We ran GGA-PBE on LiB₂C₄ [Cmmm, #65] and found that its density of states within about 0.4 eV of the Fermi level is 0.191 states/eV per atom.
In experiments on NaAlO2 (Pna21), the density is 2.69 g/cm³. When NaAlO2 [P41212] is calculated with GGA-PBEsol, the density is 2.703 g/cm³, the mean distance to the nearest neighbour is 1.896 Å, the lattice constant a is 5.342 Å, the lattice constant c is 7.060 Å and the mean distance from Na to its 4 nearest neighbours is 2.339 Å.
We ran GGA-PBE on a (010)-oriented surface of ordered GeS₀.₂Se₀.₂Te₀.₆ [Cm, #8] (8.2 Å film) and found that its surface energy is 0.20 J/m2.
When Na₂Li₄MnCl₈ [I4/mmm, #139] is calculated with GGA-PBE, the longitudinal speed of sound in a polycrystal is 4.304 km/s, the transverse speed of sound in a polycrystal is 2.380 km/s and the elastic Debye temperature is 287.4 K.
When a (110)-oriented surface of CoTi [Pm-3m, #221] (16.6 Å film) is calculated with MEAM (force field), the surface energy is 2.78 J/m2.
We ran SevenNet-0 (machine-learned potential) on Hf₂ZrSnO₈ [I-42m, #121] and found that its formation energy is -2.99 eV/atom.
When a (100)-oriented surface of LaNi₂P₂ [I4/mmm, #139] (7.9 Å film) is calculated with GGA-PBEsol, the work function is 3.92 eV.
We ran PBE0 on ScPb₂TaO₆ [Amm2, #38] and found that its calculated widest gap near the Fermi level is 4.562 eV and its calculated gap between filled and empty levels is 4.562 eV.
We ran PET-MAD-S 1.6 (machine-learned potential) on TiVGe₂ [Imm2, #44] (remark: doubtful: it relaxed to a cell whose proportions differ from the given one's by over 8%) and found that its shear modulus (Hill average) is 55.16 GPa, its Young's modulus (Hill average) is 144.3 GPa, its Poisson's ratio (Hill average) is 0.308, its longitudinal speed of sound in a polycrystal is 5.474 km/s, its transverse speed of sound in a polycrystal is 2.883 km/s and its elastic Debye temperature is 386.9 K.
When Hf3S4Se2 [Cm] is calculated with GGA-PBE (remark: doubtful), the electron effective mass is 0.51 m_e.
We ran PET-OMAD-S (machine-learned potential) on Mg₆As₂PBr₃ [R32, #155] and found that its shear modulus (Hill average) is 14.90 GPa, its Young's modulus (Hill average) is 40.15 GPa, its highest zone-centre vibration of the computed cell is 288.1 cm⁻¹, its energy of mixing from Mg2PBr and Mg2AsBr in the P-6m2 structure is -1.052 meV/atom and its Poisson's ratio (Hill average) is 0.347.
When SnGe₅ [P3m1, #156] is calculated with r²SCAN, the density of states within about 0.4 eV of the Fermi level is 0.050 states/eV per atom.
When Au₅CuSn₆ [P-3m1, #164] is calculated with MACE-MPA-0 (machine-learned potential), the bulk modulus is 72 GPa.
We ran GGA-PBEsol on the (110) surface of WSiO4 [I41md] (8.7 Å film) and found that its ionization potential is 4.76 eV.
When Ag₅CuSn₂ [Pmm2, #25] is calculated with PBEsol+D3(BJ) (remark: doubtful: it includes the strain energy of another functional's geometry), the formation energy is -0.04 eV/atom.
When ordered AlAs₀.₇₅P₀.₂₅ [P-43m, #215] is calculated with GGA-PBEsol, the bulk modulus is 76 GPa.
When the (100) surface of monoclinic Y2O3 [C2/m] (4.5 Å film) is calculated with GGA-PBEsol, the mean distance to the nearest neighbour is 2.178 Å, the distance between the film's outermost nuclei is 3.618 Å and the shortest distance between two atoms is 2.144 Å.
We ran GGA-PBE on a neutral Ta-on-Be antisite (14-fold site) in Be12Ta [C2/m] (26-atom cell) and found that its density of states within about 0.4 eV of the Fermi level is 0.192 states/eV per atom.
We ran PET-OMat-S (machine-learned potential) on a 2D sheet of HfSnSe₂Te₂ [Pm, #6] (1 layer) (remark: doubtful: it includes the strain energy of another functional's geometry) and found that its formation energy is -0.64 eV/atom.
When a sheet of BiSbGa2Te6 [Pm] (1 layer) is calculated with PBE+D3(BJ), the formation energy is -0.10 eV/atom.
When In at the Si position (site 4 of 5) in SnSi₅ [P-3m1, #164] (1 in 30) is calculated with PW91 (remark: doubtful: it includes the strain energy of another functional's geometry), the substitution energy is 0.79 eV.
When a (110)-oriented surface of Nb₄V₂C₃ [C2/m, #12] (12.0 Å film) is calculated with MACE-MPA-0 (machine-learned potential), the surface energy is 2.70 J/m2.
When AgGaSeTe [Cm, #8] is calculated with GGA-PBEsol, the calculated band gap is 0.00 eV.
Measurements on La (Fm-3m) find a volume of 37.13 Å³/atom (diffraction). We ran r²SCAN on hcp La and found that its volume is 38.0 Å³/atom.